Calculations on an atomically thin sheet of BiSbSeTe₂ (under an in-plane biaxial strain of +3%) with GGA-PBE (remark: doubtful) yield an ionization energy of 5.45 eV.
With mBJ, we obtain for Zn₇S₄Se₃ in R3m, No. 160 (R3m-ordered, unlike-pair fraction 43%) a calculated band gap of 3.01 eV.
Calculations on NaLaZr₂O₆ in Imm2, No. 44 with HSE06@PBE yield a calculated smallest direct gap of 5.799 eV.
With PET-OMAD-S+D3(BJ) (machine-learned potential), we obtain for Ga₂SeS in P3m1, No. 156 (under an applied pressure of 4.5 GPa) a volume of 19.7 Å³/atom.
Calculations on elpasolite K₂LiScF₆ (under an applied pressure of 6 GPa) with r²SCAN yield a volume of 12.3 Å³/atom.
Calculations on an atomically thin sheet of CuSnO₂ (under an in-plane biaxial strain of +2.4%) with GGA-PBEsol yield a lowest optical phonon at the zone centre (negative if imaginary) of 148.2 cm⁻¹.
With rev-vdW-DF2, we obtain for Ge₈SSe₇ in Pm, No. 6 ((001) plane strained biaxially by +2.4%, remaining dimensions unchanged) an energy relative to the unstrained cell of 7.304 meV/atom and a mean in-plane stress, positive in tension of 2.039 GPa.
With GGA-PBE, we obtain for LiPbTiH6 in F-43m (-2% biaxial strain in the (001) plane) a net moment of 0.06 μB/atom.
With r2SCAN+D3(BJ), we obtain for ZnCdGaIn₃O₈ in R3m, No. 160 a bulk modulus of 160 GPa.
With GGA-PBEsol, we obtain for 6H-SiC in P63mc (at 12 GPa, started as P63mc (form 2)) (remark: without LO-TO splitting) a top optical phonon of 986 cm-1. Experiment gives SiC (3-layer polytype, F-43m) at ambient pressure a highest zone-centre phonon of 795 cm⁻¹ (Raman).
Calculations on ScGa3N4 in P-6m2 (at 3 GPa) with GFN1-xTB (tight binding) (remark: doubtful: it relaxed to a cell whose proportions differ from the given one's by over 8%) yield a volume of 11.4 Å³/atom.
Calculations on B2 ZrRu with r²SCAN yield an energy of formation of -0.73 eV/atom. When it is measured, the formation enthalpy is -150 kJ/mol (calorimetry).
With GGA-PBE, we obtain for Pb₃ZrF₁₀ in Pmmm, No. 47 a mean electron mass of 0.47 m_e.
With r2SCAN+D3(BJ), we obtain for B₂NP in P6̄m2, No. 187 (remark: without LO-TO splitting) a top optical phonon of 1367 cm-1.
Calculations on Co₂Pd₂SiGe in P3m1, No. 156 (uniaxial strain ∥ [0001]: -2.25%) with PBE+rVV10L yield a calculated band gap of 0.00 eV.
With r²SCAN, we obtain for PtNiGeSi in P2₁/m, No. 11 (uniaxial strain ∥ [010]: +3%) a lattice constant a of 5.258 Å, a lattice constant b of 3.650 Å, a lattice constant c of 5.995 Å, a density of 10.23 g/cm³, a mean distance to the nearest neighbour of 2.372 Å and a shortest distance from Pt to its first shell of neighbours of 2.410 Å.
Calculations on Sr₂InNbO₆ in P4/mmm, No. 123 with DFT-LDA (remark: doubtful: the gap is so narrow that the bands may be inverted) yield a hole mass (harmonic mean over directions) of 0.641 m_e.
With HSE, we obtain for MgSnO₂ in P6̄m2, No. 187 (using the MgZnO₂ cell parameters) a calculated band gap of 0.00 eV.
Calculations on BaNi₂AsSb in I4mm, No. 107 (uniaxial strain ∥ [001]: +3%) with GGA-PBEsol yield a lattice constant a of 4.229 Å, a lattice constant c of 11.84 Å, a density of 7.081 g/cm³, a mean distance to the nearest neighbour of 2.595 Å, a shortest distance from Ni to its first shell of neighbours of 2.338 Å and a longest distance from Ni to its first shell of neighbours of 2.498 Å.
Calculations on MoSTe in R3m with optB88-vdW (remark: without LO-TO splitting) yield a top optical phonon of 400 cm-1.
Calculations on α-SnO in P4/nmm (+1.6% biaxial strain in the (001) plane) with r2SCAN+rVV10 yield a calculated band gap of 0.34 eV. In the lab, unstrained SnO (P4/nmm) shows a band gap of 0.7 eV.
Calculations on Zn₂SeTe in P3m1, No. 156 with PBEsol+D3 yield a lowest optical phonon at the zone centre (negative if imaginary) of 39.72 cm⁻¹.
With DFT-LDA, we obtain for AlGa₃O₆ in R3̄, No. 148 a calculated band gap of 3.65 eV. Experiment gives Al0.5Ga1.5O3 (alloy, monoclinic beta, C2/m) a band gap of 5.15 eV (film, XPS energy loss onset).
Calculations on Ti₂TaNi₂Al₁₁ in P4mm, No. 99 ((100) in-plane biaxial strain of +2%) with GGA-PBEsol yield a density of states within about 0.4 eV of the Fermi level of 0.417 states/eV per atom.